- zinc-blende CdS (space group F-43m): SevenNet-l3i5 (machine-learned potential) longitudinal speed of sound in a polycrystal 4.013 km/s, transverse speed of sound in a polycrystal 1.829 km/s, elastic Debye temperature 206.7 K [measured: CdS (P63mc): longitudinal speed of sound 4.5 km/s (300 K), Debye temperature 219 K; CdS (hexagonal, class 6mm, P63mc): transverse speed of sound 1800 m/s (piezoelectrically stiffened shear mode v4D)]
- CaF2 (calcium fluoride) (space group Pnnm, #58): PBEsol0 calculated smallest direct gap 9.697 eV [measured: CaF2 (Fm-3m): smallest direct gap 12.1 eV (far-UV reflectance)]